First-principles data

crystal & symmetry & case & measured & method & remark & result \\
\hline
Ti$_{2}$V$_{2}$Si$_{3}$Ge & Pmmm & - & - & PET-OMat-S (machine-learned potential) & - & mean atomic volume 14.2 Å³ per atom \\
PbGeCTe & - & sheet, +1% biaxial strain in its plane & - & DFT-LDA & - & N(E) within ~0.2 eV of E$_{F}$ 0.214 states/eV per atom; strain energy per atom 3.608 meV per atom; average in-plane stress σ$_{2D}$ (+ tensile, − compressive) 2.505 N/m \\
Pb$_{2}$NbSnO$_{6}$ & P4/mmm & - & - & AM05 & - & N(E) within ~0.2 eV of E$_{F}$ 0.391 states/eV per atom \\
CoNi$_{3}$ & R$\bar{3}$m & +3% biaxial strain in the (0001) plane, other dimensions held & unstrained CoNi3 (Fm-3m): saturation moment per atom 0.9 μB (extrapolated to 0 K and infinite field, magnetic induction) & DFT-LDA & - & magnetic moment 0.83 μB/atom \\
Fe$_{6}$InO$_{8}$ & Fm$\bar{3}$m & - & - & DFT (r2SCAN) & - & max. atomic spin moment m$_{s}$ 3.580 μ_B \\
HgZnSTe & Pmm2 & +1.6% biaxial strain in the (001) plane, other dimensions held & - & DFT (PBE) & - & lowest ω$_{opt}$(Γ) (< 0 if imaginary) 32.49 cm-1 \\
CoSe & P63/mmc & at 4 GPa & - & DFT (PBEsol) & - & N(E) within ~0.2 eV of E$_{F}$ 0.876 states/eV per atom; average electron speed at the Fermi level 3.308 10⁵ m/s \\
BiGaPSb & Pmm2 & - & - & DFT (PBEsol) & - & mean atomic volume 26.8 Å³ per atom \\
Rb4MnBi2 & C2221 & - & - & DFT (PBE) & - & length of lattice vector a 6.833 Å; cell length b 10.93 Å; unit-cell edge length c 18.15 Å \\
TaNbC$_{2}$ & Pmm2 & on the lattice of TaNbN2 & - & PET-OMAD-S (machine-learned potential) & - & lowest ω$_{opt}$(Γ) (< 0 if imaginary) 138.1 cm-1 \\
Ag2CuAl & P4/mmm & at 16 GPa & - & DFT (PBEsol) & - & computed band gap 0.00 eV \\
V$_{2}$Se$_{5}$ & I4/mmm & - & - & DFT (PBEsol) & - & length of lattice vector a 6.386 Å; unit-cell edge length c 11.48 Å; crystal density 3.523 g/cm^3; avg. NN distance r$_{NN}$ 2.303 Å; shortest bond length from Se to its first coordination sphere 2.252 Å; first-shell Se bond distance (max.) 2.341 Å \\
Al$_{3}$B$_{3}$As$_{4}$P$_{2}$ & Amm2 & - & - & PBE+D3(BJ) & - & mean atomic volume 19.9 Å³ per atom \\
Sc2Al3In3O12 & R3 & - & - & DFT (PBEsol) & doubtful & hole effective mass (harmonic mean over directions) 3.760 m_e \\
WTa$_{2}$ & Fmmm & - & - & DFT (PBEsol) & - & crystal density 17.87 g/cm^3; avg. NN distance r$_{NN}$ 2.753 Å; length of lattice vector a 3.223 Å; cell length b 4.614 Å; unit-cell edge length c 13.64 Å; ⟨d$_{NN}$⟩ (Ta site, 8-fold coordination) 2.809 Å \\
A15 V$_{3}$Sb & - & - & volume 14.71 Å³/atom (diffraction) & DFT (PBE) & - & mean atomic volume 15.0 Å³ per atom \\
carbon & - & nanosheet, +1.6% biaxial strain in its plane & - & DFT (PBEsol) & - & computed band gap 0.00 eV \\
Ba$_{3}$Fe$_{2}$O$_{6}$ & I4/mmm & - & - & PBE+U & - & E$_{f}$ -2.48 eV atom⁻¹ \\
Mg3ZnO4 & Pmmm & -2% uniaxial strain along [100] & - & DFT (PBEsol) & - & mean atomic volume 9.3 Å³ per atom \\
AlInAs$_{2}$ & P4/mmm & - & - & DFT (PBE) & - & E$_{f}$ 0.08 eV atom⁻¹ \\
NbZrWN$_{3}$ & I4mm & - & - & DFT (r2SCAN) & - & N(E) within ~0.4 eV of E$_{F}$ 0.467 states/eV per atom \\
marshite (copper(I) iodide) & - & - & band gap 3.0 eV & GW (G0W0@PBEsol) & - & computed lowest direct bandgap 1.907 eV \\
Pb2SnTiO6 & R3m & - & - & DFT (PBEsol) & - & electron effective mass m* 0.85 m_e \\
LaAgO$_{2}$ & R$\bar{3}$m & - & - & DFT (PBE) & without LO-TO splitting & top zone-centre optical mode 550 cm-1 \\